Simulation summary

With r²SCAN, we obtain for LaAuAl<sub>4</sub>Ge<sub>2</sub> in R-3m, rhombohedral a volume per atom of 21 Å3/atom.
With r²SCAN+rVV10, we obtain for BaHg<sub>2</sub>CdS<sub>4</sub> in I222, orthorhombic a volume per atom of 26 Å3/atom.
Calculations on Te<sub>3</sub>I in R-3m, rhombohedral with rev-vdW-DF2 yield a volume per atom of 34 Å3/atom.
In the lab, LuAuSi (P-6m2) shows a volume of 18.79 Å³/atom (diffraction). With r²SCAN+rVV10, we obtain for LuAuSi in P-6m2, hexagonal a volume per atom of 19 Å3/atom.
With r²SCAN+D4, we obtain for ThO(TeO<sub>3</sub>) in P2<sub>1</sub>/c, monoclinic a volume per atom of 15 Å3/atom.
When Hf3N4 (I-43d) is measured, the volume is 10.75 Å³/atom (diffraction). With r²SCAN, we obtain for cubic Hf3N4 in I-43d a volume per atom of 11 Å3/atom.
With r²SCAN, we obtain for BaBr<sub>2</sub>·H<sub>2</sub>O in P2<sub>1</sub>/m, monoclinic a volume per atom of 21 Å3/atom.
With r²SCAN, we obtain for holmium oxyfluoride in P-43m, cubic a volume per atom of 13 Å3/atom.
With r²SCAN, we obtain for LiIr<sub>2</sub>Al in Fm-3m, cubic a volume per atom of 13 Å3/atom.
With GGA-PBE, we obtain for Ce3In in Pm-3m a volume per atom of 28 Å3/atom.
With r²SCAN, we obtain for ScOCl in Pmmn a volume per atom of 19 Å3/atom.
Measurements on Cd4GeSe6 (Cc) find a volume of 26.27 Å³/atom (293 K, diffraction). With r²SCAN+rVV10, we obtain for Cd4GeSe6 in Cc a volume per atom of 26 Å3/atom.
Calculations on rutile nickel dioxide with r²SCAN yield a volume per atom of 9 Å3/atom.
With r²SCAN, we obtain for Co<sub>2</sub>CuGe in P-3m1, trigonal a volume per atom of 12 Å3/atom.
Calculations on Tl(BF<sub>4</sub>)F<sub>2</sub> in P2<sub>1</sub>/c, monoclinic with r²SCAN+rVV10 yield a volume per atom of 12 Å3/atom.
Calculations on RhSeF in C2/m, monoclinic with r²SCAN+rVV10 yield a volume per atom of 17 Å3/atom.
With r²SCAN, we obtain for KB<sub>3</sub>Cl<sub>3</sub> in R-3, rhombohedral a volume per atom of 24 Å3/atom.
Calculations on Ra<sub>5</sub>Sc<sub>4</sub>O<sub>11</sub> in Cmce, orthorhombic with r²SCAN yield a volume per atom of 17 Å3/atom.
Calculations on ZrSnSb in Pnma, orthorhombic with GGA-PBEsol yield a volume per atom of 23 Å3/atom.
With r²SCAN+rVV10, we obtain for BaPTe<sub>3</sub> in P2<sub>1</sub>/c, monoclinic a volume per atom of 35 Å3/atom.
With r²SCAN, we obtain for KIrGe in Cmcm a volume per atom of 30 Å3/atom.
With HSE06+D3, we obtain for Tl<sub>2</sub>ZnTe<sub>2</sub> in P-4m2, tetragonal a volume per atom of 30 Å3/atom.
Calculations on Th2COF2 in P2/m with r²SCAN+rVV10 yield a volume per atom of 16 Å3/atom.
In experiments on SrCu5 (P6/mmm), the volume is 16.21 Å³/atom (diffraction). Calculations on SrCu<sub>5</sub> in Cmcm, orthorhombic with r²SCAN yield a volume per atom of 16 Å3/atom.
When ThSn3 (Pm-3m) is measured, the volume is 26.31 Å³/atom (diffraction). With GGA-PBE, we obtain for AuCu3-type ThSn3 in Pm-3m a volume per atom of 27 Å3/atom.
Calculations on As<sub>3</sub>O<sub>4</sub>I in P2/c, monoclinic with r²SCAN yield a volume per atom of 17 Å3/atom.
With r²SCAN, we obtain for LiMgHfPd in P4/nmm, tetragonal a volume per atom of 19 Å3/atom.
Calculations on CsAlS<sub>2</sub> in C2/c, monoclinic with r²SCAN+rVV10 yield a volume per atom of 30 Å3/atom.
Calculations on SrLa2Cu2O6 in I4/mmm with r²SCAN yield a volume per atom of 13 Å3/atom.
With r²SCAN, we obtain for RaBaPd<sub>2</sub>P<sub>2</sub> in P2<sub>1</sub>, monoclinic a volume per atom of 25 Å3/atom.
Calculations on Cd2Br3Cl in R-3m with r²SCAN+rVV10 yield a volume per atom of 28 Å3/atom.
Calculations on Tl2Sr3Pb2F12 in C2/m with GGA-PBEsol yield a volume per atom of 18 Å3/atom.